With DFT (r2SCAN), we obtain for Ru4RhPt (space group No. 12) an ε2 at 3 eV excluding the intraband (Drude) term of 21 and an ε2 at 5 eV excluding the intraband (Drude) term of 4.4.

Calculations on MnNiSi (space group No. 189) with DFT (r2SCAN) yield a net magnetic moment μ of 1.09 Bohr magnetons per atom. Experiment gives MnNiSi (Pnma) a saturation moment per atom of 0.8733 μB (saturation magnetization).

With r2SCAN shifted to the HSE06 gap + SOC, we obtain for BiCdSe2Br (space group No. 62) a static refractive index n(0) of 3.12, a high-frequency relative permittivity of 9.74, a n at 589 nm of 4.22, a long-wavelength Δn of 0.344, a birefringence at a wavelength of 589 nm of 1.252 and an optical absorption edge at 1 μm⁻¹ (direct transitions only) of 1.86 eV.

With r2SCAN+rVV10, we obtain for Cs2CdTiS4 (space group Fddd) a calculated minimum vertical gap between the valence and conduction bands of 2.71 eV.

Calculations on FrRuF6 (space group No. 166) with DFT (r2SCAN) yield a modulus of the Ru atomic spin moment with SO coupling of 1.62 μB.

With DFT (r2SCAN), we obtain for Sr3AlO4F (space group No. 140) an energy above the convex hull of 0.0 meV per atom, an E_coh per atom of 5.71 eV atom⁻¹ and a theoretical density of 4.86 g/cm3.

With hybrid DFT (HSE06), we obtain for vacancy-ordered double perovskite Cs2CrI6 a largest sphere-integrated Cr moment magnitude of 3.17 μB.

With DFT (r2SCAN), we obtain for Pd3AgAu4 (space group No. 139) a N_4d(EF) of Pd in states/(eV·Pd atom) of 0.44, a N_4d(EF) of Ag in states/(eV·Ag atom) of 0.039 and a N_5d(EF) of Au in states/(eV·Au atom) of 0.099.